[rev-vdW-DF2] WSeTe (P6_3mc, #186), freestanding sheet, 3 layers (remark: doubtful): electron affinity χ = 5.24 eV
[PBE] TlIn (R-3m), (10-10) surface, 5.0 Å film: vacuum work function = 3.86 eV
[r2SCAN] NbTiZrN3(010) surface (Imm2, #44), 4.4 Å film: DOS within ~0.2 eV of E_F = 0.453 states/eV per atom
[LDA] calcite CaCO3 (R-3c, #167), neutral Ca vacancy defect, 40-atom cell: computed largest eigenvalue gap in the neighborhood of the Fermi level = 4.931 eV, computed energy gap between occupied and unoccupied states = 0.000 eV
[r2SCAN] AlScN2 (C2/m, #12), neutral Al vacancy defect (site 2 of 2), 24-atom cell: average outward displacement of the defect's nearest neighbors = 0.154 Å, maximum change in position of a host atom = 0.182 Å
[PBE] GaInSb2(11-20) surface (P3m1, #156), 8.9 Å film: computed smallest valence-to-conduction band gap at the same k-point = 1.208 eV [observed: bulk Ga0.5In0.5Sb (alloy, F-43m): band gap = 0.34 eV]
[PBE] A15 AlMo3 (Pm-3n, #223), Al-site Ge, 1 in 8: unit-cell edge length a = 4.965 Å, mean distance between the dopant and its 12 nearest neighbours = 2.776 Å, per-atom volume change ΔV/V_0 = -0.047 %
[PBE] Al5In2 (C2/m, #12): computed band gap = 0.00 eV
[r2SCAN+D3(BJ)] WTaS2Se2 (P-6m2, #187), Se-site P, 1 in 8 (remark: doubtful: the cells may differ in a second way, such as a distortion that only some of them made, so their differences needn't come from the stated change): DOS within ~0.4 eV of E_F = 0.420 states/eV per atom
[PBEsol] AlGa2Sb3 (I-4m2, #119), under -1% of biaxial strain in the (001) plane: computed largest eigenvalue gap in the neighborhood of the Fermi level = 0.406 eV, computed energy gap between occupied and unoccupied states = 0.406 eV
[vdW-DF2] TaS2 (R-3m): ΔH_f = -1.19 eV per atom [observed: TaS2 (hexagonal): formation enthalpy = -1.223 eV/atom (298 K)]
[PBEsol] δ-TiH2 (Fm-3m), (110) surface, 7.7 Å film: vacuum work function = 3.23 eV
[PBEsol] Cu, (111) slab, about 8 Å thick: unit-cell edge length a = 2.522 Å, average nearest-neighbor distance ⟨d_NN⟩ = 2.512 Å, separation of the outermost nuclei along the surface normal = 6.144 Å
[r2SCAN+rVV10] InNiTh(10-10) surface (P-62m, #189), 12.5 Å film: vacuum work function = 3.18 eV
[PBE] Mn3Sn (P63/mmc), (0001) surface, 4.3 Å film: magnetic moment per atom = 2.53 μB/atom
[MEAM (force field)] Cu3Co (R-3m, #166): lowest ω_opt(Γ) (< 0 if imaginary) = 78.67 1/cm
[r2SCAN+D3(BJ)] SnSSe (P63mc), sheet, 2 layers (remark: doubtful): ionization potential (IP) = 6.67 eV
[PBEsol] NbPSe(100) surface (Immm, #71), 6.9 Å film: average nearest-neighbor distance ⟨d_NN⟩ = 2.441 Å, film thickness (nucleus to nucleus) = 5.969 Å, minimum atomic pair distance r_min = 2.205 Å
[PBEsol] FeCo2Pt (Pmmm), (110) surface, 6.3 Å film: DOS within ~0.2 eV of E_F = 1.126 states/eV per atom, spin polarization near E_F = -66.56 %, largest local magnetic moment (spin contribution) = 2.856 μB
[PBEsol] Ti2ZrHfN4 (I4/mmm, #139), Hf-site Pb, 1 in 4: unit-cell edge length a = 4.441 Å, cell length c = 8.828 Å, mean distance between the dopant and its 6 nearest neighbours = 2.305 Å, per-atom volume change ΔV/V_0 = 2.888 %
[PBE] AuPd(110) surface (Pm-3m, #221), 11.4 Å film: average nearest-neighbor distance ⟨d_NN⟩ = 2.777 Å, film thickness (nucleus to nucleus) = 9.131 Å, minimum atomic pair distance r_min = 2.765 Å
[PBE] NbTaYLaO8 (P2, #3): computed band gap = 3.50 eV
[r2SCAN] rhombohedral BN, freestanding sheet, 1 layer: computed band gap = 5.26 eV [observed: BN (R3m): optical gap = 6.15 eV (film, 1 layer, 4 K, deep-UV reflectance contrast)]
[vdW-DF-cx] Al9Nb2Ta (Immm, #71), neutral H interstitial defect, 36-atom cell (remark: doubtful: the average over energy may be far from the value at the Fermi level itself, and can even change the other way): DOS within ~0.4 eV of E_F = 0.178 states/eV per atom
[PBE] SnAlCu3Ag3 (Pm, #6), neutral Al vacancy defect, 32-atom cell: DOS within ~0.4 eV of E_F = 0.307 states/eV per atom
[r2SCAN] SnSi2 (Cm, #8), Si-site P (site 6 of 8), 12.5% P: DOS within ~0.4 eV of E_F = 0.144 states/eV per atom
[r2SCAN] Hg3Cd2MgTe6 (P3m1, #156), neutral Te vacancy defect (next to 3 Hg and 1 Mg), 36-atom cell: average outward displacement of the defect's nearest neighbors = -0.076 Å, maximum change in position of a host atom = 1.807 Å
[PBEsol] A15 SnZr3 (Pm-3n, #223), Zr-site W, 1 in 24: unit-cell edge length a = 5.547 Å, mean distance between the dopant and its 14 nearest neighbours = 3.174 Å, per-atom volume change ΔV/V_0 = -1.109 %
[PBEsol] Pb4C3Ge (P-4m2, #115), C-site B (site 1 of 2), 8.33% B (remark: doubtful: the average over energy may be far from the value at the Fermi level itself, and can even change the other way): DOS within ~0.4 eV of E_F = 0.168 states/eV per atom
[PBE+D3(BJ)] Mg2Ge3O8(100) surface (C2/m, #12), 4.9 Å film: electron affinity χ = 2.10 eV
[PBEsol] Al2Ga4P3N3 (C222, #21): ΔH_f = -0.50 eV per atom
[PBE0@PBE] GeSi2N4(010) surface (P2_1/m, #11), 4.4 Å film: computed band gap = 2.60 eV